DFT results

Compound	Space group	System	Theory	Net moment [μB per atom]	lab value
orthorhombic molybdenum iron boride MoFeB<sub>2</sub>	#26	on the lattice of CrFeB2	DFT (PBE)	0.33	-
L21 MnPd<sub>2</sub>Sb	-	+0.8% uniaxial strain along [001]	DFT (PBEsol)	1.06	unstrained MnPd2Sb (L2_1 Heusler, Fm-3m): saturation moment per atom = 1.1 μB
orthorhombic hafnium niobium titanium oxide HfNbTi<sub>2</sub>O<sub>8</sub>	#35	-	WC	0.05	-
tetragonal SrRuO<sub>3</sub>	#140	-2.4% biaxial strain in the (100) plane	DFT (PBEsol)	0.31	unstrained SrRuO3 (orthorhombic perovskite, Pnma): saturation moment per atom = 0.28 μB
orthorhombic Mn-Fe-Pd-Ni compound MnFePd<sub>3</sub>Ni<sub>3</sub>	#38	+1.5% biaxial strain in the (001) plane	DFT (PBEsol)	1.20	-
W2CrO9	P4/mmm	-	LAK	0.00	-
PdNi	R-3m	-	DFT-LDA	0.50	-
tetragonal Fe-Co-Ni compound Fe<sub>2</sub>CoNi	#123	-0.75% uniaxial strain along [100]	DFT-LDA	1.69	-
orthorhombic scandium manganese aluminum carbide Sc<sub>2</sub>Mn<sub>4</sub>Al<sub>3</sub>C<sub>3</sub>	#63	-	DFT (PBE)	0.00	-
cubic Fe-Al compound FeAl	#221	-	vdW-DF-cx	0.35	-
tetragonal Fe-Pt-Ni compound Fe<sub>5</sub>PtNi<sub>4</sub>	#123	+5.4% shear strain between [100] and [001]	DFT (PBEsol)	1.61	-
triclinic LiNiI<sub>3</sub>O<sub>9</sub>	#2	-	r2SCAN meta-GGA	0.00	-
orthorhombic strontium nickel oxide SrNiO<sub>2</sub>	#63	spins alternating (100) planes	DFT-LDA	0.00	-
orthorhombic MnB<sub>12</sub>C<sub>2</sub>	#74	-	DFT (PBE)	0.00	-
cubic CaRuO<sub>3</sub>	#221	-	DFT (PBEsol)	0.34	-
monoclinic yttrium iron gallium oxide YFe<sub>3</sub>Ga<sub>4</sub>O<sub>12</sub>	#5	-	r2SCAN meta-GGA	0.25	-
tetragonal hafnium zirconium cobalt boride HfZrCo<sub>6</sub>B	#99	-3.6% biaxial strain in the (100) plane, other dimensions held	DFT (PBE)	0.28	-
Mn3Co2Pt5	P2/m	+1.12% shear strain between [001] and [010]	DFT (PBE)	1.65	-
tetragonal strontium ruthenium niobium oxide Sr<sub>2</sub>RuNbO<sub>6</sub>	#87	+0.8% biaxial strain in the (001) plane	r2SCAN meta-GGA	0.10	-
orthorhombic cadmium vanadium oxide CdVO<sub>3</sub>	#63	started as Cmcm	revTPSS	0.20	CdVO3 (Pnma): net moment = 0.2 μB/atom (roughly, at 2 K, by SQUID magnetometry, on a polycrystal)
rhombohedral manganese iron telluride Mn<sub>2</sub>FeTe<sub>3</sub>	#167	-3% biaxial strain in the (0001) plane	DFT (PBEsol)	1.16	-
tetragonal bismuth iron aluminum oxide Bi<sub>2</sub>FeAlO<sub>6</sub>	#123	at 6 GPa	optB88-vdW	0.15	-
orthorhombic NaTiSSe	#25	+3% biaxial strain in the (001) plane	DFT (PBEsol)	0.24	-
B1 NdS	-	-	DFT (PBEsol)	1.84	-
orthorhombic Fe-Pt-Ni compound Fe<sub>2</sub>PtNi<sub>5</sub>	#47	-	DFT (PBEsol)	1.19	-
cubic Mn-Fe-Pt compound MnFePt<sub>6</sub>	#225	-	DFT (PBEsol)	1.10	-
CoNiO2	R-3m	+2.4% biaxial strain in the (11-20) plane, other dimensions held	DFT (PBE)	0.25	-
tetragonal Mn	#139	-	r2SCAN meta-GGA	0.00	-
Li3SbNi2O6	C2/c	-	HSEsol	0.33	-
rhombohedral Co-Ni compound CoNi<sub>3</sub>	#166	-1% uniaxial strain along [0001]	WC	0.85	unstrained Co0.25Ni0.75 (alloy, fcc, Fm-3m): saturation moment per atom = 0.876 μB (298 K)
hexagonal calcium manganese nitride CaMnN<sub>2</sub>	#194	spins ferromagnetic	rSCAN	0.75	-
rhombohedral zinc manganese oxide ZnMn<sub>3</sub>O<sub>7</sub>	#148	-2% biaxial strain in the (0001) plane	DFT (PBEsol)	0.82	-